Lattice constant a: calculated and measured

Zr6FeAl2 (P-62m). Calculations give 7.942 Å with r2SCAN and 7.861 Å with PBEsol. Experiment gives 7.921 Å (diffraction).

α-BeSO4. Calculations give 4.567 Å with PBE0, 4.493 Å with r2SCAN and 4.565 Å with HSE06. Experiment gives 4.493 Å (tetragonal) and 4.49 Å (diffraction).

UCo (I213). Calculations give 6.219 Å with PBEsol and 6.26 Å with r2SCAN. In the lab it is 6.357 Å.

BaNi2V2O8 (R-3). Calculations give 4.941 Å with PBEsol, 5.084 Å with PBE+U and 5.006 Å with HSE06. Measurements give 5.028 Å, 5.037 Å (diffraction) and 5.029 Å (diffraction).

Na2BaMgP2O8 (P-3m1). Calculations give 5.323 Å with PBEsol. Measurements give 5.305 Å (X-ray diffraction).

Ba2NiOsO6 (P-3m1). Calculations give 5.789 Å with PBE+U. Experiment gives 5.735 Å (diffraction).

SrGeTeO6 (P312). Calculations give 5.069 Å with HSE06 and 5.079 Å with r2SCAN. In the lab it is 5.066 Å (diffraction) and 5.066 Å (X-ray diffraction).

YGe2 (I41/amd). Calculations give 3.968 Å with r2SCAN. Measurements give 4.06 Å (ThSi2 type) and 4.064 Å (ThSi2 type, powder X-ray diffraction).

Fe2AlO4 spinel (Fd-3m). Calculations give 8.259 Å with PBEsol. In the lab it is 8.31 Å (powder XRD).

KZrS2 (R-3m). Calculations give 3.745 Å with r2SCAN. Experiment gives 3.718 Å (Ia (α-NaFeO2 type), X-ray powder diffraction).

MgLaCu2 (P63/mmc). Calculations give 4.571 Å with PBEsol and 4.538 Å with r2SCAN. Experiment gives 4.67 Å (ZrPt2Al type).

antifluorite Rh2As. Calculations give 5.695 Å with r2SCAN. Experiment gives 5.675 Å (α, anti-CaF2 type (C1)) and 5.674 Å (α, anti-CaF2 type (C1)).

K3Au3Sb2 (R-3m). Calculations give 6.158 Å with PBEsol and 6.38 Å with PBE. In the lab it is 6.198 Å (diffraction).

Cu3CdTi4O12 (Im-3). Calculations give 7.384 Å with r2SCAN, 7.363 Å with PBEsol and 7.37 Å with PBE0. Experiment gives 7.384 Å (ceramic) and 7.39 Å (diffraction).

anatase TiO2. Calculations give 3.76 Å with PBE0, 3.803 Å with PBE and 3.786 Å with r2SCAN. In the lab it is 3.785 Å (anatase, powder, diffraction database) and 3.784 Å (anatase).

C14 Mg2Lu (P63/mmc). Calculations give 5.947 Å with r2SCAN. In the lab it is 5.96 Å (MgZn2 type).